{"formula": "Pb2HfTiO6 (lead hafnium titanium oxide)", "sg": "P4mm", "case": "-0.5% [001] uniaxial strain", "xc": "DFT-PBEsol", "strain energy per atom [meV/atom]": 0.158, "σ_uniaxial (tensile > 0) [GPa]": -0.547}
{"formula": "beta-yttrium disilicate", "sg": "C2/m", "case": "+1.6% isotropic strain within the (100) plane", "xc": "HSE06@PBE", "calculated E_g [eV]": 6.5}
{"formula": "LiFeF3", "sg": "Cmc21", "case": "+2.4% biaxial strain in the (001) plane, other dimensions held", "xc": "DFT (LDA)", "net magnetization [Bohr magnetons per atom]": 0.0}
{"formula": "InGaAl2N4 (indium gallium aluminum nitride)", "sg": "P3m1", "xc": "optB86b-vdW", "average electron effective mass [m0]": 0.24}
{"formula": "Ge2SSe", "sg": "Pmn21", "case": "+0.8% isotropic strain within the (010) plane", "xc": "rev-vdW-DF2", "a [Å]": 3.819, "b-axis lattice constant [Å]": 10.78, "lattice parameter c [Å]": 4.388, "volumetric mass density [g/cc]": 4.713, "average distance from each atom to its closest neighbor [Å]": 2.517, "shortest S nearest-neighbour distance [Å]": 2.443}
{"formula": "cadmium telluride (CdTe)", "xc": "DFT-HSE06", "calculated direct gap E_g,dir [eV]": 1.294, "observed": "band gap 1.5 eV (zinc blende)"}
{"formula": "AlBN2", "sg": "P-4m2", "case": "(110) plane strained biaxially by +2%, remaining dimensions unchanged", "xc": "DFT-HSE06", "calculated direct gap E_g,dir [eV]": 4.378}
{"formula": "CsBa2PBr2", "sg": "P-6m2", "xc": "SevenNet-l3i5 (machine-learned potential)", "V/N [Å^3/atom]": 41}
{"formula": "Heusler Co2FeSi", "case": "-0.5% isotropic strain within the (001) plane", "xc": "DFT-PBE", "avg. Fermi velocity v_F [10⁵ m/s]": 2.907, "maximum site-projected spin moment [Bohr magnetons]": 2.831, "observed": "unstrained Co2FeSi (L2_1 full Heusler, Fm-3m): ordered moment 2.6 μB (for Fe, 300 K, XMCD at L2)"}
{"formula": "Fe2OF3", "sg": "Cmcm", "xc": "SCAN", "remark": "not the ground state", "maximum site-projected spin moment [Bohr magnetons]": 4.086}
{"formula": "Ga3AlAs4 (gallium aluminum arsenide)", "sg": "Cm", "xc": "DFT-PBEsol", "mean distance between the arsenic site and the 4 closest atoms [Å]": 2.452}
{"formula": "ZrSiGeO6", "sg": "P2", "xc": "HSE06@PBE", "calculated direct gap E_g,dir [eV]": 6.358}